Sc3Y2Ga2N7 (space group R3m); MACE-MPA-0 (machine-learned potential); stiffness matrix element C44: 79.03 GPa; ν (Hill average): 0.294; speed of sound (longitudinal, polycrystalline): 7.218 km s⁻¹; isotropic aggregate VS: 3.900 km s⁻¹; Debye temperature from elastic constants: 568.3 K
TaRu2RhAl2 (space group P4mm); r2SCAN meta-GGA; ΔHf: -0.8 eV atom⁻¹
RuNi3GeSi3 (space group R3); MACE-MPA-0 (machine-learned potential); B0: 180 GPa
AsS (arsenic(II) sulfide) (space group C2/c), at p = 1.5 GPa; rev-vdW-DF2; lattice parameter along the a axis: 9.791 Å; cell parameter along the b axis: 8.533 Å; c: 9.007 Å; density: 3.891 g/cm³; average nearest-neighbor distance ⟨dNN⟩: 2.276 Å; shortest As–neighbor distance in the first coordination shell: 2.272 Å [lab value: AsS (C2/c): a = 9.958, b = 9.311, c = 8.867 Å (single crystal, single-crystal X-ray diffraction, on the paper's own axes); AsS (realgar, P21/c) at ambient pressure: density = 3.56 g/cm³]
Hf2TaZrS8 (space group P3m1); DFT-LDA; DOS within ~0.4 eV of EF: 0.238 states/eV per atom
ScNb2O6 (space group P2_1), uniaxial [100] strain of +1%; PET-OMat-S (machine-learned potential); ΔE vs. the undeformed cell: 0.546 meV/atom; σ (uniaxial, tension positive): 1.427 GPa
Rb3ErV2O8 (space group P-3m1), (11-20) biaxial strain, ε∥ = +2.4%, ε⊥ = 0; CHGNet 0.3.0 (machine-learned potential) (remark: not the ground state); ΔE vs. the undeformed cell: 5.688 meV/atom; mean in-plane normal stress in the tension-positive convention: 1.957 GPa
FeSnPb (space group Ima2), AFM, alternating (100) planes; r2SCAN+rVV10 (remark: doubtful: it includes the strain energy of another functional's geometry); energy difference E − E(FM start): 375.7 meV per Fe atom
B1 barium monoxide; r2SCAN meta-GGA; cell volume per atom: 21 A^3/atom
PdGe2 (space group Cmce), uniaxial [001] strain of +3%; HSE06 hybrid DFT; DOS within ~0.4 eV of EF: 0.306 states/eV per atom; ΔE vs. the undeformed cell: 6.373 meV/atom; σ (uniaxial, tension positive): 3.765 GPa
TiWMoSe6 (space group P3m1); HSE06 hybrid DFT (remark: doubtful: it includes the strain energy of another functional's geometry); ΔHf: -0.8 eV atom⁻¹
C14H16Cl2N2O6 (space group P-1), at p = 1.5 GPa; r2SCAN+D3(BJ) (remark: doubtful); c: 11.48 Å; volumetric change: -8.434 % [lab value: C14H16Cl2N2O6 (P-1): a = 4.966, b = 7.477, c = 11.845 Å (single crystal, 180 K, single-crystal X-ray diffraction, on the paper's own axes)]
SiTe2 (silicon ditelluride) (space group Pa-3), uniaxial [111] strain of -1.6%; HSE06 hybrid DFT; DOS within ~0.4 eV of EF: 0.466 states/eV per atom
Co6NiTi2Si2 (space group P3m1); DFT (PBEsol); cell volume per atom: 11 A^3/atom
C14H14N4O6 (space group P-1), at 2 GPa; rVV10; cell volume per atom: 8 A^3/atom [lab value: C14H14N4O6 (P-1) at ambient pressure: volume = 9.12 Å³/atom (100 K, diffraction)]
ScF3 (scandium trifluoride) (space group P6_3/mmc); BEEF-vdW; cell volume per atom: 11 A^3/atom [lab value: ScF3 (Pm-3m): volume = 16.15 Å³/atom (300 K, diffraction)]
Li2SiSO6 (space group R3); HSE06 hybrid DFT; B0: 119 GPa
Co3Fe3Cu2 (space group Cmmm); r2SCAN meta-GGA; DOS within ~0.2 eV of EF: 0.567 states/eV per atom; degree of spin polarisation around EF: -57.50 %; largest local spin magnetic moment μ_spin: 2.976 Bohr magnetons
Cu2Sb-type manganese aluminum germanide (space group P4/nmm), biaxially strained by -2.25% in the (001) plane; HSE06 hybrid DFT; theoretical VBM–CBM gap: 0.0 eV [lab value: unstrained MnAlGe (P4/nmm): band gap = 0 eV (metallic, no gap)]
HfSi4C4Sn (space group Cm), +3% biaxial strain in the (001) plane; PET-MAD-S 1.6 (machine-learned potential); ΔE vs. the undeformed cell: 20.44 meV/atom; mean in-plane normal stress in the tension-positive convention: 7.257 GPa
ZnAsP (space group I2_12_12_1); mBEEF; CBM effective mass: 0.23 m_0
SnO2 (stannic oxide) (space group Fd-3m); GW (G0W0 from HSE06); theoretical VBM–CBM gap: 4.5 eV [lab value: SnO2 (phase not stated): band gap = 3.5 eV (before swift heavy ion irradiation)]
Mn2FePtNi8 (space group Cm), biaxially strained by -0.8% in the (100) plane; HSE06 hybrid DFT; theoretical VBM–CBM gap: 0.0 eV
stannite Cu2ZnGeSe4 (space group I-42m), +2.25% biaxial strain in the (110) plane, other dimensions held; PET-OMat-S (machine-learned potential); ΔE vs. the undeformed cell: 9.587 meV/atom; mean in-plane normal stress in the tension-positive convention: 2.859 GPa